DFT results

Experimentally, TiN (Fm-3m) has a shear modulus of 210 GPa (polycrystal, 298 K), a Young's modulus of 450 GPa (298 K), a C11 of 625 GPa (cubic) and a C12 of 165 GPa (cubic). Calculations on rock salt titanium nitride (space group Fm-3m, No. 225) with PBEsol yield a DOS near E_F (about ±0.2 eV) of 0.404 states/eV per atom, a mean carrier speed at the Fermi energy of 7.320 10⁵ m/s, an isotropic shear modulus μ (Hill approximation) of 201.0 GPa, a Young's modulus (Voigt–Reuss–Hill average) of 493.1 GPa, a C11 of 641.8 GPa and a C12 of 130.5 GPa.

Measurements on unstrained BN (hexagonal layered, P63/mmc) find a band gap of 6.08 eV (two-photon excitation spectroscopy). With HSE06@PBE, we obtain for h-boron nitride (space group P6_3/mmc, No. 194) (-1% biaxial strain parallel to (0001)) a calculated band gap E_g of 4.86 eV.